Simulation summary

[revTPSS] MgFePt2 (space group P4/mmm), +0.5% biaxial strain in the (001) plane: volume per atom = 14.5 Å^3/atom
[HISS] TiGaSi (space group Cmcm), at 9 GPa: volume per atom = 13.8 Å^3/atom
[r²SCAN+rVV10] Zr3S4Te2 (space group P-3m1): volume per atom = 25.5 Å^3/atom
[GFN1-xTB (tight binding)] SnPbGe3Si3 (space group Pm), -1.6% biaxial strain in the (001) plane: volume per atom = 25.8 Å^3/atom
[OFR2] MgZnTe2 (space group Pmn21): volume per atom = 30.3 Å^3/atom
[DFT-r2SCAN] Ta4WC2N3 (space group P3m1): volume per atom = 10.8 Å^3/atom
[SevenNet-0 (machine-learned potential)] MoMn2O6 (space group P-31m): volume per atom = 10.7 Å^3/atom
[DFT-r2SCAN] Hf2VAu (space group P4/mmm): volume per atom = 18.4 Å^3/atom
[rVV10] TiSn3S6Te2 (space group P3m1), -4.5% uniaxial strain along [11-20]: volume per atom = 24.6 Å^3/atom
[SOGGA] MgMo2Si2 (space group P4/mbm): volume per atom = 14.3 Å^3/atom
[HISS] V2AlC MAX phase (space group P63/mmc), -1.5% biaxial strain in the (10-10) plane: volume per atom = 11.2 Å^3/atom
[r²SCAN+D4] MgHg2Zn3S6 (space group P3m1), at 1 GPa: volume per atom = 21.5 Å^3/atom
[DFT-r2SCAN] Y3PdAg2 (space group P4/mmm): volume per atom = 23.0 Å^3/atom
[DFT (LDA)] SrSiO3 (space group Pm-3m), -1.6% uniaxial strain along [110]: volume per atom = 9.5 Å^3/atom; vs expt.: unstrained SrSiO3 (C2/c): volume = 14.92 Å³/atom (293 K, diffraction)
[DFT-PBEsol] Rh2In2Sn (space group P-3m1), +1.5% biaxial strain in the (0001) plane: volume per atom = 19.2 Å^3/atom
[DFT-r2SCAN] HfTaIn4 (space group P4/mmm): volume per atom = 22.3 Å^3/atom